Calculated properties

At the MACE-MPA-0 (machine-learned potential) level, Ta4FeTe4Se4 [F-43m] (remark: not the ground state) shows a formation energy of -0.5 eV per atom.
According to MACE-MPA-0 (machine-learned potential), SnSrHf$_{2}$O$_{6}$ [#25] has a formation energy of -3.1 eV per atom.
At the MACE-MPA-0 (machine-learned potential) level, NaBiO$_{2}$ [#166] shows a formation energy of -1.3 eV per atom.
At the GGA-PBE level, HfZr$_{2}$TiS$_{8}$ [#111] shows a formation energy of -1.3 eV per atom.
According to vdW-DF, YNbO4 [P21/c] (remark: doubtful: it includes the strain energy of another functional's geometry) has a formation energy of -3.3 eV per atom.
According to GGA-PBEsol, Pt$_{3}$TeSe$_{3}$S$_{2}$ [#146] has a formation energy of -0.4 eV per atom.
According to PW91, Na$_{2}$H$_{2}$SbCl [#6] (remark: doubtful: it includes the strain energy of another functional's geometry) has a formation energy of -0.5 eV per atom.
According to GGA-PBEsol, CoPdNi2Ge4 [Pm] has a formation energy of -0.4 eV per atom.
At the GGA-PBEsol level, alpha-cesium lead iodide [#221] shows a formation energy of -1.2 eV per atom. Experiment gives CsPbI3 (Pnma) a formation enthalpy of -538.9 kJ/mol (solution calorimetry in DMSO).
At the SevenNet-l3i5 (machine-learned potential) level, orthorhombic perovskite strontium zirconate [#62] shows a formation energy of -3.2 eV per atom. Experimentally, SrZrO3 (Pnma) has a formation enthalpy of -1767.3 kJ/mol (298 K).
According to RPBE, MgCrO$_{4}$ (magnesium chromate) [#141] has a formation energy of -2.0 eV per atom. Experiment gives MgCrO4 (phase not stated) a formation enthalpy of -1342.8 kJ/mol (298 K).
At the GGA-PBEsol level, ScTaIn$_{2}$As$_{2}$ [#22] shows a formation energy of -0.3 eV per atom.
At the r²SCAN level, SiGe$_{5}$Sb$_{8}$ [#6] shows a formation energy of 0.3 eV per atom.
At the SevenNet-0 (machine-learned potential) level, PtGe [F-43m] shows a formation energy of -0.1 eV per atom. As measured, PtGe (Pnma) has a formation enthalpy of -91 kJ/mol (by direct synthesis calorimetry).
According to PET-OMat-S (machine-learned potential), In$_{2}$GaAlS$_{6}$ [#146] (R3 order with 50% unlike pairs) has a formation energy of -0.6 eV per atom.
At the GGA-PBEsol level, KSn$_{2}$ [#227] (remark: doubtful) shows a formation energy of -0.2 eV per atom.
According to MACE-MPA-0 (machine-learned potential), tetragonal hafnium oxide has a formation energy of -3.7 eV per atom. In the lab, HfO2 (phase not stated) shows a formation enthalpy of -271.1 kcal/mol (298 K).
According to rSCAN, NbW$_{3}$S$_{8}$ [#187] (remark: doubtful: it includes the strain energy of another functional's geometry) has a formation energy of -1.0 eV per atom.
At the rSCAN level, PbCdS$_{2}$ [#160] (remark: doubtful: it includes the strain energy of another functional's geometry) shows a formation energy of -0.6 eV per atom.
At the GGA-PBE level, lacunar spinel V$_{4}$AlS$_{8}$ [#216] shows a formation energy of -1.0 eV per atom.
According to GGA-PBE, Sr$_{2}$TiFeO$_{6}$ [#123] (remark: doubtful: it includes the strain energy of another functional's geometry) has a formation energy of -2.5 eV per atom.
At the PET-MAD-S 1.6 (machine-learned potential) level, cubic germanium telluride [#225] shows a formation energy of 0.0 eV per atom. Measurements on GeTe (R3m) find a formation enthalpy of -0.169 eV/atom (298 K).
At the GGA-PBEsol level, cryolite-type sodium hexafluoroindate shows a formation energy of -2.7 eV per atom.
According to r²SCAN, YAlN$_{2}$ [#187] has a formation energy of -1.2 eV per atom.
According to PBE+rVV10L, Ta$_{3}$TiB$_{4}$ [#221] (remark: doubtful: it includes the strain energy of another functional's geometry) has a formation energy of -0.6 eV per atom.
According to RPBE, Ru$_{2}$Co$_{3}$Au$_{3}$ [#99] (remark: doubtful: it includes the strain energy of another functional's geometry) has a formation energy of 0.3 eV per atom.
At the GGA-PBE level, MoVSeTe3 [P3m1] (remark: doubtful: it includes the strain energy of another functional's geometry) shows a formation energy of -0.3 eV per atom.
At the r²SCAN level, CeGa$_{3}$B$_{3}$ [#160] (remark: doubtful: it includes the strain energy of another functional's geometry) shows a formation energy of 0.1 eV per atom.
According to GGA-PBE, VSeTe [#160] (remark: doubtful: it includes the strain energy of another functional's geometry) has a formation energy of -0.5 eV per atom.
According to PET-OMat-S (machine-learned potential), orthorhombic GeS [Pnma] (remark: doubtful: it includes the strain energy of another functional's geometry) has a formation energy of -0.3 eV per atom. In experiments on it, the formation enthalpy is -69 kJ/mol, or -0.358 eV/atom (orthorhombic).
At the LDA level, Ge$_{2}$Ga$_{2}$Te$_{5}$ [#164] (remark: doubtful: it includes the strain energy of another functional's geometry) shows a formation energy of -0.1 eV per atom.
At the MS2 level, SrHfO$_{3}$ (strontium hafnate) [#63] (remark: doubtful: it includes the strain energy of another functional's geometry) shows a formation energy of -3.6 eV per atom. In experiments on SrHfO3 (Pnma), the formation enthalpy is -426.26 kcal/mol (298 K).